DFT results

PBEsol run on face-centered cubic Al finished: atomic volume = 16.2 Å³ per atom; vs experimental value: volume = 16.60 Å³/atom (diffraction)
rev-vdW-DF2 run on hexagonal MgHfInC [P-6m2, No. 187] (remark: doubtful: it includes the strain energy of another functional's geometry) finished: formation energy = -0.30 eV atom⁻¹
PBEsol run on orthorhombic TaRuAgCo [Pmmm, No. 47] finished: atomic volume = 14.1 Å³ per atom
bond-order (force field) run on zinc-blende ZnTe, (001) in-plane biaxial strain of +2.4%, no out-of-plane cell relaxation finished: E_strained − E_unstrained = 11.13 meV per atom, ⟨σ∥⟩ (tension positive) = 2.493 GPa